DFT results

DFT-LDA predicts that Al2 Cu1 Ge1 S5 (space group P3m1) has a density of states within about 0.2 eV of the Fermi energy of 0.344 states/eV per atom.
DFT-LDA predicts that N6 Nb2 Ta2 W1 Zr1 (space group P-6) has a density of states within about 0.4 eV of the Fermi energy of 0.139 states/eV per atom.
DFT (PBE) predicts that Cd1 Mn2 O6 Sn1 (space group R3) has a formation energy per atom of -1.42 eV/atom.
Tersoff (force field) gives ordered Si0.375Ge0.625 (space group Pmm2) (+1.5% biaxial strain in the (100) plane) a volume per atom of 22.1 Å³/atom.
PET-OMat-S (machine-learned potential) gives Mo3 N4 Nb1 (space group P2/m) (-1.5% uniaxial strain along [001]) a volume per atom of 10.2 Å³/atom.
DFT (PBE) gives Fe1 Ge1 Sc1 (space group P-62m) (spins ferromagnetic) a lattice parameter a of 6.480 angstrom, a c-axis length of 3.966 angstrom, a crystallographic density Dx of 5.990 g cm⁻³ and an average nearest-neighbour interatomic distance of 2.583 angstrom. In the lab, Fe1 Ge1 Sc1 (P-62m) shows a = 6.547 Å.
PET-OMat-S+D3(BJ) (machine-learned potential) predicts that ordered Cd0.75Hg0.25S0.75Se0.25 (space group Pm) has a volume per atom of 26.2 Å³/atom.
DFT (r2SCAN) predicts that a two-dimensional (2D) nanosheet of Bi1 S4 Sb1 Sn1 has an effective mass of electrons of 0.18 mₑ.
DFT (PBEsol) predicts that Fe1 Mn1 Pd6 (space group Fm-3m) (+3% biaxial strain in the (001) plane) has a crystallographic density Dx of 10.74 g cm⁻³, an average nearest-neighbour interatomic distance of 2.708 angstrom, a minimum distance from Pd to its nearest neighbors of 2.708 angstrom, a d_max from Pd to its first coordination shell of 2.800 angstrom and a perpendicular strain ε⊥ along the (001) normal of -3.920 %.
DFT (PBE) gives thortveitite-type indium germanate (space group C2/m) an effective mass of electrons of 0.22 mₑ.
DFT-LDA predicts that Ba1 Mg2 P2 (space group P-3m1) (+0.75% biaxial strain in the (0001) plane) has an effective mass of electrons of 0.38 mₑ.
DFT (PBEsol) predicts that Ni1 Sn1 (space group Pnma) has a density of states within about 0.2 eV of the Fermi energy of 0.283 states/eV per atom.
DFT (r2SCAN) predicts that B1 indium nitride has a volume per atom of 12.7 Å³/atom. In the lab, InN (P63mc) shows a volume of 15.39 Å³/atom (diffraction).
DFT (PBEsol) predicts that Al2 C1 Os6 (space group P4/mmm) has a density of states within about 0.2 eV of the Fermi energy of 0.968 states/eV per atom.
DFT (PBEsol) gives ordered CuCl0.5I0.5 (space group R-3m) (remark: doubtful) a density of states within about 0.2 eV of the Fermi energy of 0.098 states/eV per atom.
DFT (PBE) predicts that Cl1 Mn2 P1 (space group R-3m) (at 1.5 GPa) has a volume per atom of 17.4 Å³/atom.
DFT-LDA gives Mn2Co4GeSb (space group R-3m) (-3% biaxial strain in the (0001) plane, other dimensions held) a net spin moment of 1.19 μ_B/atom.
DFT-LDA predicts that TaWN2 (space group P3m1) has a density of states within about 0.4 eV of the Fermi energy of 0.377 states/eV per atom.
DFT (PBEsol) gives ScBPAs (space group R3m) (remark: doubtful: the gap is so narrow that the bands may be inverted) a directional harmonic mean hole mass ⟨1/mh*⟩⁻¹ of 0.550 mₑ.
MACE-MPA-0 (machine-learned potential) gives Hf1 Li1 Zr2 (space group Pmm2) (-1.5% uniaxial strain along [001]) a volume per atom of 21.4 Å³/atom.
GW (G₀W₀@PBEsol) gives CaTiO2S (space group P3m1) a computed minimum direct band gap of 3.429 eV.
optB88-vdW gives Al6 As6 Ga1 Sb1 (space group R3m) a volume per atom of 24.6 Å³/atom.
DFT-LDA predicts that Fe1 H1 O2 (space group Cmcm) has a lattice parameter a of 2.750 angstrom, a cell length b of 11.41 angstrom, a c-axis length of 3.729 angstrom, a crystallographic density Dx of 5.046 g cm⁻³ and an average nearest-neighbour interatomic distance of 1.542 angstrom. Experiment gives Fe1 H1 O2 (goethite, Pnma) a density of 4.37 g/cm³ (from specific gravity).
MACE-MPA-0+D3(BJ) (machine-learned potential) gives In8PAs7 (space group I-42m) a min. optical phonon freq. at Γ (imag. as negative) of 49.49 cm-1.
rigid-ion Morse (force field) predicts that ordered MgSn0.5Ge0.5O3 (space group R3) has a volume per atom of 10.4 Å³/atom.
DFT (r2SCAN) gives Se4 Sn1 Ta1 (space group P2/m) (remark: doubtful: it includes the strain energy of another functional's geometry) a formation energy per atom of -0.64 eV/atom.
DFT (PBEsol) gives magnesium germanium nitride (MgGeN2) (space group R3m) (+1.6% biaxial strain in the (0001) plane) a min. optical phonon freq. at Γ (imag. as negative) of 156.2 cm-1.
DFT (PBE) gives In3 O6 Sc1 (space group R3) a static relative permittivity of 15.4.
DFT (PBE) predicts that antifluorite magnesium plumbide has a volume per atom of 27.6 Å³/atom. As measured, it has a volume of 26.62 Å³/atom (diffraction).
r2SCAN+rVV10 gives a two-dimensional (2D) nanosheet of titanium dibromide (TiBr2) (+2.4% uniaxial strain along a shortest lattice vector) (remark: doubtful: the gap is so narrow that the bands may be inverted) an effective mass of electrons of 1.56 mₑ.
DFT (PBE) gives Ga1 In1 O3 (space group P63/mmc) a formation energy per atom of -1.71 eV/atom.
PET-OMat-S (machine-learned potential) gives Ir2 Re1 Si2 Y1 (space group Cmmm) a min. optical phonon freq. at Γ (imag. as negative) of 45.87 cm-1.